Computed values

At the SevenNet-0 (machine-learned potential) level, a (100)-oriented surface of CoGaGe in P4/nmm (11.8 Å film) shows a specific surface energy of 0.7 J/m2. At the rVV10 level, Ca6S2OCl6 in P-31m shows a harmonic average of the effective mass of holes over crystal directions of 1.101 m₀, a VRH shear modulus G of 14.43 GPa, an aggregate Young's modulus Y (VRH) of 37.22 GPa, a highest zone-center phonon frequency of the computed cell of 309.4 cm-1, an enthalpy of mixing ΔH_mix from the P-3m1 end members Ca₂SCl₂ and Ca₂OCl₂ of 31.82 meV atom⁻¹ and a Poisson's ratio (Voigt–Reuss–Hill average) of 0.289. According to HSE06+D3, Sc₂AsPS₈ in P1 has an enthalpy of mixing ΔH_mix from the P-1 end members ScPS₄ and ScAsS₄ of 1.986 meV atom⁻¹. At the HSE06 level, AgAu₃Sn₄Sb₄ in P-43m shows a mean atomic volume of 26 Å³/atom. According to PBEsol, NiAgRuCu₂Al₅ in Cm has a formation energy per atom of -0.3 eV per atom. At the rVV10 level, a V_S× center (site 6 of 7) in Nb₂Mo₂S₇Se in Pm (24-atom cell) shows a density of states within about 0.4 eV of the Fermi energy of 0.534 states/eV per atom. According to BEEF-vdW, YAgS₂ in P-42₁m has a C33 of 91.69 GPa, a C44 of 30.07 GPa, a Poisson's ratio (Voigt–Reuss–Hill average) of 0.296, an aggregate compressional wave velocity VP of 4.585 km/s, a transverse elastic wave velocity in the polycrystal of 2.466 km/s and an elastic-constant Debye temperature TD of 290.8 K. According to r²SCAN, a (10-10)-oriented surface of Mg₃Ir₂PtIn₃ in P-62m (13.2 Å film) has a density of states within about 0.2 eV of the Fermi energy of 0.382 states/eV per atom. At the optPBE-vdW level, a (11-20)-oriented surface of InAl₃P₃Sb in R3m (6.1 Å film) (remark: doubtful: it includes the strain energy of another functional's geometry) shows a specific surface energy of 0.8 J/m2. According to HSE06, a La_Y× center in La₃YGa₄ in P4/mmm (32-atom cell, from the pure elements) (remark: doubtful: it includes the strain energy of another functional's geometry) has an energy of formation of 0.1 eV. According to PBEsol, Tl2HfCl4IBr in Cm has a CBM effective mass of 1.44 m₀. According to PBEsol, a (110) surface slab of TiNiCuAl (about 8 Å thick, with Co for the outermost Al) has a magnetic moment of 0.0 μ_B/atom. According to vdW-DF-cx, a (110)-oriented surface of Mg₃La₄Y in P4/mmm (13.6 Å film) has a density of states within about 0.2 eV of the Fermi energy of 1.306 states/eV per atom. According to r²SCAN, a (101)-oriented surface of TaNb₂Mo₃ in P4/mmm (12.1 Å film) has a density of states within about 0.2 eV of the Fermi energy of 0.847 states/eV per atom. In the lab, AgAlSe2 (I-42d) shows a volume of 23.83 Å³/atom (diffraction). According to HSE06, AgAlSe₂ in P3m1 has a mean atomic volume of 21 Å³/atom. At the HISS+SOC level, a (010)-oriented surface of Pb₃Sn₂S₂Te₃ in Cm (6.5 Å film) shows an electron affinity (EA) of 4.1 eV. At the PBEsol level, Y₂Sb₄O₈BrCl in I4/mmm shows a harmonic average of the effective mass of holes over crystal directions of 0.677 m₀, a VRH shear modulus G of 48.10 GPa, an aggregate Young's modulus Y (VRH) of 121.0 GPa, a C11 of 252.4 GPa, a C12 of 44.71 GPa and a C13 of 35.43 GPa. At the PBEsol level, the (110) surface of ScIrGa2 in Cmcm (7.7 Å film) shows a density of states within about 0.2 eV of the Fermi energy of 0.599 states/eV per atom. At the HSE06+BSE level, Hf₂SiGeO₈ in I-4m2 shows a BSE refractive index at 589 nm of 2.009. According to LDA, BeZnHg3Te5 in P1 (remark: doubtful: it includes the strain energy of another functional's geometry) has an enthalpy of mixing ΔH_mix from the I-4 end members BeZn₄Te₅ and BeHg₄Te₅ of 3.090 meV atom⁻¹. At the N12 level, a (010)-oriented surface of W₂Si in Fddd (8.4 Å film) shows a work function φ of 4.1 eV. At the HSE06 level, Ge substituting for Al in AgCd2AlS4 in I-42m (1 in 4) shows a calculated largest energy gap near the Fermi level of 1.738 eV and a calculated E_gap (HOMO-LUMO) of 0.000 eV. At the LDA level, CaScSe₂ in R-3m (remark: doubtful: it includes the strain energy of another functional's geometry) shows a formation energy per atom of -1.9 eV per atom. According to r2SCAN+SOC, MgYAgCu in F-43m has a density of states within about 0.4 eV of the Fermi energy of 0.622 states/eV per atom. According to HISS, a (100)-oriented surface of Mg₂HgZn₂Te₅ in Imm2 (4.4 Å film) has a calculated smallest direct gap of 3.285 eV. At the r²SCAN level, a neutral Ag interstitial in Ca2AgN in Cmcm (32-atom cell) shows a maximum host-atom displacement of 0.895 angstrom. In the lab, bulk V2O3 (monoclinic, antiferromagnetic insulator, C2/c) shows a band gap of 0.75 eV (single crystal, optical conductivity). At the r2SCAN+D3(BJ) level, a (11-20)-oriented surface of karelianite (V₂O₃) (9.5 Å film) shows a calculated bandgap of 0.0 eV. At the HISS level, LaCoNi in P-6m2 (remark: doubtful: the average over energy may be far from the value at the Fermi level itself, and can even change the other way) shows a density of states within about 0.4 eV of the Fermi energy of 0.432 states/eV per atom. According to PBEsol, Ru substituting for Te in TeO3 in R-3c (1 in 8) (remark: doubtful: two programs disagree under PBEsol) has an energy of substitution of 1.2 eV. At the LDA level, a Cu_Pt center (site 2 of 2) in D024 TiPt₃ in P6₃/mmc (1 in 24) shows a density of states within about 0.4 eV of the Fermi energy of 0.578 states/eV per atom. At the mBEEF level, an Al_Rh× center in MgIrRhAl in F-43m (32-atom cell, from the pure elements) (remark: doubtful: it includes the strain energy of another functional's geometry) shows an energy of formation of 1.0 eV. According to LDA, Cd substituting for In (site 1 of 2) in CsInBr3 in R-3 (1 in 6) has a calculated E_gap (HOMO-LUMO) of 0.000 eV.